1. Sc2GaN3 [P-3m1]: PBEsol calculated minimum direct band gap 1.953 eV
2. In₃GaSe₃S [R3m, no. 160]: LDA calculated minimum direct band gap 0.274 eV
3. Ga₅AlP₆ [Pmm2, no. 25]: HSE06 calculated minimum direct band gap 2.289 eV
4. HfZrS₄ [P3̄m1, no. 164], +1.5% biaxial strain in the (0001) plane: B3PW91 calculated minimum direct band gap 2.642 eV
5. BaSb2O4 [R-3m]: rMGGAC calculated minimum direct band gap 2.870 eV
6. hexagonal CdS: HSE06 calculated minimum direct band gap 2.180 eV; vs measured: band gap 2.42 eV
7. In3TaS4 [I-43m]: DD-RSH-CAM calculated minimum direct band gap 2.874 eV
8. Na₂Mg₂PSb [P4mm, no. 99]: GW (G0W0 from HSE06) calculated minimum direct band gap 1.981 eV
9. MgCd₃S₂Te₂ [P3m1, no. 156]: HSE06 calculated minimum direct band gap 1.001 eV, harmonic mean of the directional hole effective masses 0.348 m0
10. YScIn₂N₄ [R3̄m, no. 166], at 15 GPa: GW (G0W0 from r²SCAN) calculated minimum direct band gap 3.329 eV
11. AlNbO₄ [F4̄3m, no. 216]: HSE06 calculated minimum direct band gap 6.600 eV
12. Rb₄SSe [P4/mmm, no. 123]: HSE06 calculated minimum direct band gap 2.774 eV
13. Cd₂Be₂S₃Se [Pmm2, no. 25]: HSE06 calculated minimum direct band gap 2.791 eV
14. Sr2PtSe [P4/mmm]: r2SCAN calculated minimum direct band gap 1.509 eV
15. Mg₂BeSe₃ [Cc, no. 9], on the lattice of Mg2BeS3: r²SCAN+D3(BJ)-ATM calculated minimum direct band gap 3.383 eV
16. Na₂YBiTe₃Se [Pm, no. 6]: HISS calculated minimum direct band gap 2.489 eV
17. 4H-SnS₂, at 4.5 GPa: r²SCAN0 calculated minimum direct band gap 3.132 eV; vs measured: SnS2 (P-3m1) at ambient pressure: smallest direct gap 2.88 eV (optical measurement)
18. Sr₃Ti₂ZrO₉ [P3̄m1, no. 164], +2.4% biaxial strain in the (0001) plane, other dimensions held: HSE06 calculated minimum direct band gap 3.732 eV
19. phase III KNO₃, -0.5% biaxial strain in the (10-10) plane: PBEsol calculated minimum direct band gap 2.967 eV
20. SnSi₅ [I4̄m2, no. 119], +3% uniaxial strain along [001]: TASK calculated minimum direct band gap 0.858 eV
21. InTe [R3̄m, no. 166], -1.6% biaxial strain in the (0001) plane: PBE0 calculated minimum direct band gap 1.806 eV; vs measured: unstrained InTe (I4/mcm): band gap 0.22 eV (polycrystal, optical absorption)
22. Ti₂PtS₃Se₃ [P3m1, no. 156]: r²SCAN+D3(BJ) (remark: doubtful: the gap is so narrow that the bands may be crossed or inverted) calculated minimum direct band gap 0.307 eV
23. AsNO [Cc, no. 9]: SCAN+rVV10 calculated minimum direct band gap 3.652 eV
24. GeSiS₄ [I4̄, no. 82]: LDA calculated minimum direct band gap 2.509 eV
25. Li2RaPbSe4 [I-42m], on the lattice of Li2RaGeSe4: HSE06 calculated minimum direct band gap 1.635 eV
26. BeS [P4₂/mnm, no. 136], -0.5% uniaxial strain along [001]: LDA calculated minimum direct band gap 3.665 eV
27. HfSi3C4 [P-4m2]: N12-SX calculated minimum direct band gap 1.636 eV
28. CsHF [C2/m]: CAM-B3LYP calculated minimum direct band gap 10.47 eV
29. CuSc₃N₂S₂ [P4̄m2, no. 115]: HISS calculated minimum direct band gap 3.542 eV
30. InGaAl₃As₅ [Imm2, no. 44]: HSE06 calculated minimum direct band gap 1.812 eV
31. CaV₂O₆ [C2/m, no. 12]: HSE06 calculated minimum direct band gap 4.507 eV
32. MgV₂O₆ [C2/m, no. 12]: HSE06 (remark: doubtful: a label or description may not fit the structure that was computed) calculated minimum direct band gap 4.340 eV